Simulation summary

r2SCAN meta-GGA gives Mg8In3Ga2 in Cmmm an In 5s electron count per atom (filled states) of 1.5, a normalized first moment of the occupied In 5s projected density of states about E_F of -5.58 eV, an In 5p electron count per atom (filled states) of 3.1, a normalized first moment of the occupied In 5p projected density of states about E_F of -2.60 eV, a Ga 4s electron count per atom (filled states) of 1.6 and a normalized first moment of the occupied Ga 4s projected density of states about E_F of -6.53 eV.
r2SCAN meta-GGA gives alpha-MnGa2S4 an electron effective mass for density of states calculations of 0.41 m_0, an effective DOS N_c (T = 300 K) of 6.5e+18 cm^-3, an E(next same-spin CB) − E(lowest CB) of 0.00 eV, a hole mass of 14 m_0, a m_h* (DOS) of 8.3 m_0 and a valence-band effective DOS at 300 K of 6e+20 cm^-3.
HSE06 hybrid DFT gives Ac2Cu2O5 in C2/m a magnitude of the largest Cu magnetic moment within atomic spheres of 0.63 Bohr magnetons.
r2SCAN+rVV10 gives Y6BiAs4 in Cmcm an E_f of -1.55 eV atom⁻¹.
r2SCAN+U predicts that CuV2(NH3)2O6 in P2/c has a T_CW of -1.9 K.
r2SCAN+U predicts that Na2Ba6Mn2Ru2O17 in P6_3/mmc has a zz component of the Na electric-field-gradient tensor in its principal axis system of -0.41 ×10²¹ V/m², an EFG asymmetry (Na) of 0.02, a magnitude of the Na quadrupole coupling constant of 1.03 MHz, a maximum sodium nuclear quadrupole resonance (NQR) frequency of 0.516 MHz, a zz component of the Mn electric-field-gradient tensor in its principal axis system of 0.28 ×10²¹ V/m² and an EFG asymmetry (Mn) of 0.29.
r2SCAN+U predicts that Ca2LaMoO6 in P2_1/c has a zz component of the Ca electric-field-gradient tensor in its principal axis system of -3.51 ×10²¹ V/m², an EFG asymmetry (Ca) of 0.89, a magnitude of the Ca quadrupole coupling constant of 3.46 MHz, a maximum calcium nuclear quadrupole resonance (NQR) frequency of 0.679 MHz, a zz component of the La electric-field-gradient tensor in its principal axis system of -13.6 ×10²¹ V/m² and an EFG asymmetry (La) of 0.60.
r2SCAN meta-GGA gives ordered ScIn0.2Al0.8 in P4/mmm a product of resistivity and electron mean free path along the least favourable axis of 39.0 ×10⁻¹⁶ Ω m².
r2SCAN meta-GGA gives Sc13Zr3 in Amm2 an average Bader charge of Sc of 0.58 e and an average Bader charge of Zr of -2.37 e.
r2SCAN+U gives Ba2CaCuFe2F14 in C2/c a mean atomic volume of 13.7 Å3/atom. As measured, it has a volume of 13.65 Å³/atom (diffraction).
r2SCAN meta-GGA gives CePu4O10 in I4/mmm an E_hull of 9 meV/atom, an energy of cohesion of 6.62 eV atom⁻¹, a ρ of 10.71 g/cm3 and a SOC-corrected formation energy of -3.637 eV atom⁻¹.
r2SCAN+rVV10 gives NaLiPaCl6 in P-31c a Pa 6d electron count per atom (filled states) of 2.1, a Pa 5f electron count per atom (filled states) of 1.8, a protactinium 5f band centre (filled states only, valence band top at zero) of -1.58 eV, a Cl 3p electron count per atom (filled states) of 5.4 and a chlorine 3p band centre (filled states only, valence band top at zero) of -4.10 eV.